Calculated properties

LAK gives Hg₃Mn in P4/mmm a net moment of 0.00 μB/atom. DFT (PBE) predicts that NbAlO₄ in Cmmm (remark: without LO-TO splitting) has a top optical phonon of 806 cm-1. PBE+U predicts that GdCo12Si6 in R-3m has a largest spin moment on one atom of 6.950 μB. DFT (PBEsol) predicts that HfO₂ in Pca2₁ (ε_[100] = +1%, uniaxial) has a volume of 10.9 Å³/atom. Measurements on unstrained HfO2 (P21/c) find a volume of 11.53 Å³/atom (diffraction).